DFT results

According to DFT (PBEsol), Pd3Ru [No. 221] has a vL (polycrystal) of 5.486 km/s, a shear sound speed (polycrystalline) of 2.839 km/s and a θD^el of 390.7 K.
At the HSE06@PBE level, B1 CaSe (biaxially strained by -1% in the (001) plane) shows a theoretical energy band gap of 3.02 eV. As measured, unstrained CaSe (NaCl structure, Fm-3m) has a band gap of 3.85 eV (2 K, indirect, X-Gamma).
According to DFT (PBE), ScAlN2 [P4/mmm] (-1.5% uniaxial strain along [110], other dimensions held) has an electron band mass of 0.22 mₑ.
According to PET-OMat-S (machine-learned potential), AlGa2P2Sb [No. 119] has a C44 of 47.22 GPa, a Hill-averaged Poisson ratio of 0.256, a calculated Vickers hardness (empirical relation) of 5.648 GPa, a vL (polycrystal) of 5.276 km/s, a shear sound speed (polycrystalline) of 3.021 km/s and a θD^el of 348.2 K.
According to DFT (r2SCAN), rorisite (CaFCl) [P4/nmm] (at 4 GPa) has a cell volume per atom of 16.2 Å³ per atom. In the lab, CaFCl (P4/nmm) at ambient pressure shows a volume of 17.23 Å³/atom (diffraction).
At the PET-OMat-S (machine-learned potential) level, zinc-blende GaAs [F-43m] (-1.5% biaxial strain in the (111) plane) shows a mean phonon thermal conductivity κph at a temperature of 300 K of 32.98 W/(m K), an in-plane (⊥ c) lattice thermal conductivity at 300 K of 32.71 W/(m K), a c-axis phonon thermal conductivity κph at T = 300 K of 33.51 W/(m K) and a mean κ_lat of the monoisotopic crystal at T = 300 K of 33.62 W/(m K). When unstrained GaAs (F-43m) is measured, the thermal conductivity is 0.46 W/(cm K) (300 K). When unstrained GaAs (zincblende, F-43m) is measured, the thermal conductivity is 0.45 W/(cm K) (300 K) and the thermal conductivity is 0.455 W/(cm K) (300 K).
According to PET-OMAD-S (machine-learned potential), half-Heusler InLiSi has a cell volume per atom of 19.9 Å³ per atom.
According to DFT (r2SCAN), Cu2AgRu [No. 156] has a mean density of states in a window of roughly ±0.2 eV centred on EF of 0.752 states/eV per atom, an average band velocity magnitude at EF of 4.482 10⁵ m/s, a modulus of rigidity (Hill average) of 53.24 GPa, an E_VRH of 144.9 GPa, a C11 of 277.0 GPa and a C12 of 175.9 GPa.
At the DFT (PBEsol) level, AlAgRuPt [No. 119] (lattice parameters set to TiRuAgAl values) (remark: doubtful) shows a largest local magnetic moment (spin contribution) of 0.000 μ_B.
At the DFT (PBE) level, SrSi [No. 63] (lattice parameters set to CaSi values) shows a mean density of states in a window of roughly ±0.2 eV centred on EF of 0.348 states/eV per atom and an average band velocity magnitude at EF of 3.656 10⁵ m/s.
According to MACE-MPA-0 (machine-learned potential), AlCuRh2 [No. 25] has a modulus of rigidity (Hill average) of 72.36 GPa, an E_VRH of 191.8 GPa, a Hill-averaged Poisson ratio of 0.325, a vL (polycrystal) of 5.554 km/s, a shear sound speed (polycrystalline) of 2.827 km/s and a θD^el of 395.3 K.
According to PBEsol on HSE06 bands+SOC, CuAu-I AlGaAs2 has an orientation-averaged electron mobility at 300 K of 1357 cm2/V·s, a μn (⊥ c, T = 300 K) of 1310 cm2/V·s, an electron mobility μe in the c direction at 300 K of 1450 cm2/V·s, a hole mobility μh at 300 K (averaged over directions) of 226.2 cm2/V·s, a hole mobility within the (001) plane at 300 K of 225.1 cm2/V·s and a hole mobility along the c axis at 300 K of 228.5 cm2/V·s.
According to DFT (PBEsol), MgScB4 [Pmmm] has a mean density of states in a window of roughly ±0.4 eV centred on EF of 0.205 states/eV per atom, a modulus of rigidity (Hill average) of 165.7 GPa, an E_VRH of 379.0 GPa, a highest Γ-point phonon frequency of the simulation cell of 804.8 1/cm, a MgB2–ScB2 mixing energy (P6/mmm endmembers as reference) of -3.783 meV/atom and a Hill-averaged Poisson ratio of 0.143.
According to DFT (PBEsol), half-Heusler NiYSb (at 1.5 GPa) has an εs of 20.9.
At the DFT (PBEsol) level, rock-salt BaS [Fm-3m] (at 4 GPa) shows a B0 of 64 GPa. As measured, BaS (Fm-3m) has a bulk modulus of 55.1 GPa (powder, isothermal, pressure derivative assumed 5.5, static compression).
At the DFT (PBEsol) level, C [No. 227] (at 15 GPa) shows a mean phonon thermal conductivity κph at a temperature of 300 K of 2709 W/(m K) and a mean κ_lat of the monoisotopic crystal at T = 300 K of 3664 W/(m K). Experiment gives C (diamond, Fd-3m) at ambient pressure a thermal conductivity of 2000 W/(m K) (type I).
According to DFT (PBEsol), hcp Zn [P63/mmc] (at 12 GPa) has a B0 of 138 GPa. In experiments on Zn (P63/mmc) at ambient pressure, the bulk modulus is 58.84 GPa (298 K).
According to DFT (PBEsol), Zr [Fm-3m] has a θD^el of 259.5 K. In the lab, Zr (P63/mmc) shows a Debye temperature of 291 K (low-temperature value).
At the DFT (PBEsol) level, LiNO3 [R-3c] (+0.8% biaxial strain in the (0001) plane) shows a cell volume per atom of 9.6 Å³ per atom.
At the DFT (PBEsol) level, β1-AlCu3 (biaxially strained by +2.4% in the (001) plane) shows a mass density of 7.499 g/cm3, a mean NN distance of 2.504 Å, a d_min(Cu–first shell) of 2.504 Å, a d_max from Cu to its first coordination shell of 2.504 Å and an out-of-plane strain ε⊥ for the (001) orientation of -4.197 %.
At the WC level, wurtzite ZnO [P63mc] shows a cell volume per atom of 11.7 Å³ per atom. Measurements on it find a volume of 11.90 Å³/atom (298 K, diffraction).
According to HSE06@PBE, 3C-SiC [No. 216] (ε_[110] = -2.4%, uniaxial) has a theoretical direct gap Eg,dir of 5.506 eV. Measurements on unstrained SiC (3C, F-43m) find a smallest direct gap of 6.0 eV (298 K).
At the DFT (r2SCAN) level, Na [Im-3m] (+6.75% shear strain between [110] and [001]) shows an e-ph coupling constant of 0.170 and an electron mean free path λ (300 K) of 45.76 nm. Experimentally, unstrained Na (Im-3m) has an electron–phonon coupling constant of 0.16 (recommended thermodynamic lambda).
At the LAK level, AuIn2 [Fm-3m] (at 2 GPa) shows a mean density of states in a window of roughly ±0.2 eV centred on EF of 0.281 states/eV per atom and an average band velocity magnitude at EF of 13.18 10⁵ m/s.